* Sn₂TiS₄Te₂ (C2/m): rVV10 formation energy from the elements -0.54 eV/atom
* HfTa₆Mo₂ (C2/m): HSE06 (remark: doubtful: it includes the strain energy of another functional's geometry) formation energy from the elements -0.09 eV/atom
* HfZrNiGeSi (Cm): SevenNet-l3i5 (machine-learned potential) formation energy from the elements -0.87 eV/atom
* Al₂MoW₄ (R-3m): HSE06 formation energy from the elements 0.05 eV/atom
* MnCo₂Sn (P4/mmm): r2SCAN (remark: doubtful: it includes the strain energy of another functional's geometry) formation energy from the elements -0.07 eV/atom; vs experimental value: MnCo2Sn (Fm-3m): formation enthalpy = -62.5 kJ/mol, or -0.162 eV per atom (give or take 0.029, at 298 K, by direct synthesis calorimetry)
* In6GaSn2 (C2/m): optB88-vdW (remark: doubtful: it includes the strain energy of another functional's geometry) formation energy from the elements 0.08 eV/atom
* VMn₃Te₈ (R-3m), two-dimensional (2D) nanosheet, 1-layer slab: r²SCAN+rVV10 formation energy from the elements -0.33 eV/atom
* TaNb₂Mo₉ (Immm): LDA (remark: doubtful: it includes the strain energy of another functional's geometry) formation energy from the elements -0.09 eV/atom
* CuIrS₂ (P2₁/m): PET-OMat-S (machine-learned potential) formation energy from the elements -0.29 eV/atom
* Zr₂ZnAl (I4/mmm): PBEsol formation energy from the elements -0.37 eV/atom
* La₆SbBi₅ (C2/m): PBEsol formation energy from the elements -1.09 eV/atom
* Si₅C₃ (P3m1): MS-PBEl (remark: doubtful: it includes the strain energy of another functional's geometry) formation energy from the elements 0.14 eV/atom